DFT results

We ran AM05 on V2ZrC (#63) (remark: doubtful: it includes the strain energy of another functional's geometry) and found that its E_form is -0.37 eV/atom.
We ran r2SCAN meta-GGA on Al2Cu4NbTi (#123) (superlattice with 2/2 periodicity) and found that its magnetic moment is 0.16 μB per atom.
We ran HSE06 hybrid DFT on ZnAlAu (#129) (superlattice with 1/1 periodicity) (remark: doubtful: it includes the strain energy of another functional's geometry) and found that its E_form is -0.28 eV/atom.
We ran MACE-MPA-0 (machine-learned potential) on AgCuCaSr3Sb2 (#25) (superlattice with 1/1 periodicity) and found that its E_form is -0.61 eV/atom.
When Al2Ru3Ti (#65) is calculated with PET-MAD-S 1.6 (machine-learned potential), the E_form is -0.78 eV/atom.
When HgZnAg2Pd4 (#47) (superlattice with 3/3 periodicity) is calculated with MACE-MPA-0 (machine-learned potential), the cell volume per atom is 16.5 Å³ per atom.
When MnCrAs2 (#31) is calculated with GGA-PBEsol, the cell volume per atom is 13.8 Å³ per atom.
We ran r2SCAN meta-GGA on LaCuHg2 (Cmcm) and found that its calculated band gap is 0.00 eV.
When Ru3AsP (#156) (superlattice with 3/3 periodicity) is calculated with HSE06 hybrid DFT, the average DOS within approximately ±0.4 eV of the Fermi level is 0.387 states/eV per atom.
We ran MS-B86bl on HfTi2CrN4 (#8) and found that its average DOS within approximately ±0.4 eV of the Fermi level is 0.291 states/eV per atom, its spin polarisation in the vicinity of the Fermi level is -28.60 % and its maximum local spin moment is 1.621 μB.
We ran SevenNet-l3i5 (machine-learned potential) on C15 Cr2Nb and found that its E_form is -0.11 eV/atom. When it is measured, the formation enthalpy is -8.701 kJ/mol (drop solution calorimetry).
When CrB-type nickel monoboride is calculated with PET-OMat-S (machine-learned potential), the arithmetic mean of the Voigt and Reuss shear moduli is 105.5 GPa, the E_Hill is 278.5 GPa, the Poisson's ratio (Hill) is 0.320, the isotropic aggregate VP is 7.447 km s⁻¹, the vt (polycrystal) is 3.830 km s⁻¹ and the Debye temperature from elastic wave velocities is 637.8 K.
We ran GGA-PBEsol on RuAlTi (#47) (superlattice with 1/1 periodicity) and found that its average distance d_avg from Ru to the 12 nearest atoms is 2.763 Å.
When ScHfRuCo (P4mm) is calculated with AM05 (remark: doubtful: it includes the strain energy of another functional's geometry), the E_form is -0.52 eV/atom.
When CsRbCu2SSe (Cm) (2 + 2 superlattice) is calculated with HSE06 hybrid DFT, the directionally averaged hole effective mass (harmonic mean) is 0.684 m₀.
We ran GGA-PBEsol on In2ZnGeAs2P2 (#42) (superlattice with 1/1 periodicity) and found that its cell volume per atom is 23.8 Å³ per atom.
We ran GGA-PBEsol on Pb3Fe2Mn4Ge3 (#51) (superlattice with 2/2 periodicity) and found that its cell volume per atom is 16.7 Å³ per atom.
When PdAu (P-3m1) (3 + 3 superlattice) is calculated with TPSS, the cell volume per atom is 16.2 Å³ per atom.
We ran r²SCAN+rVV10 on Ni3Mo (#194) (remark: doubtful: it includes the strain energy of another functional's geometry) and found that its E_form is 0.01 eV/atom.
We ran PET-OMat-S (machine-learned potential) on ZnMnSr2O2Se2 (#156) and found that its elastic stiffness coefficient c44 is 26.52 GPa, its ω_max(Γ) of the simulation cell is 570.5 cm-1, its Poisson's ratio (Hill) is 0.298, its isotropic aggregate VP is 4.390 km s⁻¹, its vt (polycrystal) is 2.357 km s⁻¹ and its Debye temperature from elastic wave velocities is 279.8 K.
When TiZrSi2O8 (#51) (superlattice with 2/2 periodicity) is calculated with HSE06 hybrid DFT, the cell volume per atom is 10.3 Å³ per atom.
When Al2PdNiMg4 (#187) (superlattice with 1/1 periodicity) is calculated with HSE06 hybrid DFT, the E_form is -0.41 eV/atom.
We ran GGA-PBEsol on CoLaGe3 (#107) and found that its E_form is -0.69 eV/atom.
We ran GGA-PBEsol on half-Heusler PdYbSb and found that its cell volume per atom is 23.0 Å³ per atom. Experimentally, it has a volume of 22.58 Å³/atom (diffraction).
We ran HSE06 hybrid DFT on AuAg (#51) (superlattice with 1/1 periodicity) and found that its cell volume per atom is 17.6 Å³ per atom.
When SnY2Ge (#12) (superlattice with 2/2 periodicity) is calculated with GGA-PBEsol, the E_form is -0.90 eV/atom.
We ran GGA-PBEsol on FeSi2 (P4/mmm) and found that its average DOS within approximately ±0.4 eV of the Fermi level is 0.407 states/eV per atom.
When gadolinium(III) hydride (GdH3) (#194) is calculated with r2SCAN meta-GGA, the E_form is -0.67 eV/atom.
We ran r²SCAN+D3(BJ) on 1T-palladium diselenide (#164) and found that its compression modulus is 62 GPa.
When Pt6Sr2BC (#99) (superlattice with 2/2 periodicity) is calculated with HSE06 hybrid DFT, the calculated band gap is 0.00 eV.
When A15 Nb3Si (Pm-3n) is calculated with r2SCAN meta-GGA, the cell volume per atom is 16.5 Å³ per atom. Experiment gives Nb3Si (Pm-3m) a volume of 18.79 Å³/atom (diffraction).
We ran PET-OMat-S+D3(BJ) (machine-learned potential) on hafnium zirconate (HfZrO4) (#4) (superlattice with 2/2 periodicity) and found that its cell volume per atom is 11.3 Å³ per atom.